DFT results

Sn2Ge3Si3 in Cm by GFN1-xTB (tight binding) => volume 25.0 Å³/atom
B2 ZrCu, -1.5% biaxial strain parallel to (001) by DFT-LDA => volume 16.3 Å³/atom
trigonal B3NP2 in P3m1, -0.75% [11-20] uniaxial strain by DFT (PBE) => calculated band gap 0.44 eV
body-centered tetragonal zinc oxide by HSE06@PBE => calculated band gap 2.48 eV [measured: ZnO (phase not stated): band gap 3.37 eV (direct, bulk, approximate)]
RbScSiO4 in P63 by MACE-MPA-0 (machine-learned potential) => volume 18.2 Å³/atom
cubic Cs2CuF6 in Fm-3m by vdW-DF-cx => volume 18.2 Å³/atom [measured: volume 19.41 Å³/atom (diffraction)]
niobium diselenide, two-dimensional crystal, εxx = +2%, other strain components zero, x ∥ shortest lattice vector by DFT (PBEsol) => density of states within about 0.2 eV of the Fermi level 0.878 states/eV per atom, energy relative to the unstrained cell 3.271 meV/atom, uniaxial stress, positive in tension 1.757 N/m
trigonal Ge2Ga2S5 in P-3m1 by DFT-LDA => density of states within about 0.2 eV of the Fermi level 0.141 states/eV per atom
monoclinic CdZn5O6 in Cm, -1% [100] uniaxial strain by DFT (PBE) => longest distance from O to its first shell of neighbours 2.205 Å, mean transverse strain 0.359 %
monoclinic Hf3Si3N8 in Pm by DFT-LDA => electron effective mass 0.65 m_e
orthorhombic GeSi3 in Pmn21, -1.5% biaxial strain parallel to (010) by Tersoff (force field) (remark: without LO-TO splitting) => highest zone-center phonon 541 cm-1 [measured: Si0.75Ge0.25 (diamond-type random alloy, Fd-3m): highest zone-centre phonon 502 cm⁻¹ (film, 300 K, Raman scattering)]
RbCaBr2I in Pmma, +1.2% uniaxial strain along [001] by DFT (PBE) => lattice constant a 8.404 Å, lattice constant b 5.700 Å, lattice constant c 8.595 Å, density 3.325 g/cm³, mean distance to the nearest neighbour 3.086 Å, shortest distance from Rb to its first shell of neighbours 3.703 Å
tetragonal PbHgSSe in P4/mmm by r2SCAN meta-GGA => density of states within about 0.2 eV of the Fermi level 0.245 states/eV per atom, mean Fermi velocity 6.332 10⁵ m/s
Pb2SSe, two-dimensional crystal, εxx = +4%, other strain components zero, x ∥ shortest lattice vector by DFT (PBEsol) (remark: doubtful) => ionization potential 4.55 eV
orthorhombic tantalum pentoxide in Cmmm, +0.5% biaxial strain parallel to (100) by r2SCAN+rVV10 => volume 13.9 Å³/atom [measured: unstrained Ta2O5 (Pmmm): volume 12.73 Å³/atom (diffraction)]
CsCl-type SiCo by r2SCAN meta-GGA => volume 10.5 Å³/atom
rhombohedral ScInO3 in R32, R32 ordering, 88% unlike pairs by MACE-MPA-0 (machine-learned potential) => volume 12.7 Å³/atom
K4Ag2AsBi in Amm2 by PET-MAD-S 1.6+D3(BJ) (machine-learned potential) (remark: without LO-TO splitting) => highest zone-center phonon 207 cm-1
rock-salt silver chloride in Fm-3m, uniaxially strained by +1.6% along [001], zero transverse strain by GW (G₀W₀@PBE) => calculated band gap 2.37 eV [measured: unstrained AgCl (Fm-3m): band gap 3.3 eV (approximate)]
trigonal Cu2GeHfO4 in P-3m1 by MACE-MPA-0 (machine-learned potential) (remark: without LO-TO splitting) => highest zone-center phonon 604 cm-1
tetragonal Cs2ClBr in P4/mmm, +2.4% biaxial strain parallel to (001) by PET-OMAD-S (machine-learned potential) => volume 37.1 Å³/atom
orthorhombic SnGeS3Se in Ima2, +3% biaxial strain parallel to (001) by r2SCAN meta-GGA => longest distance from Se to its first shell of neighbours 2.694 Å, strain normal to the (001) plane -1.165 %
tetragonal Pb2CoZnO4 in P4/mmm by rVV10 => calculated band gap 0.00 eV
gamma-germanium nitride in Fd-3m by HSE06@PBE => calculated band gap 3.42 eV
hexagonal Ti4AlGeC2 in P-6m2, -1.2% biaxial strain parallel to (0001) by DFT (PBE) => volume 13.5 Å³/atom
tetragonal CuIn2Sn2 in I4/mmm by optB88-vdW (remark: without LO-TO splitting) => highest zone-center phonon 134 cm-1
orthorhombic La2AlTaO7 in Cmmm by RPBE (remark: doubtful: it includes the strain energy of another functional's geometry) => formation energy -2.63 eV/atom
tetragonal SrCaHf2O6 in I-42m by DFT (PBE) => formation energy -3.38 eV/atom
yttrium chloride, two-dimensional crystal, biaxial strain ε∥ = -0.75% by LDA (VWN) => calculated band gap 4.89 eV
PbHgS2 in P3m1 by PW91 => electron effective mass 0.18 m_e
Heusler FeCo2Ge in Fm-3m, at 2.5 GPa by DFT (PBE) => mean Fermi velocity 2.783 10⁵ m/s, largest spin moment on one atom 2.827 μB
monoclinic GeSi3O8 in C2 by PBEsol+U => hole mass (harmonic mean over directions) 2.323 m_e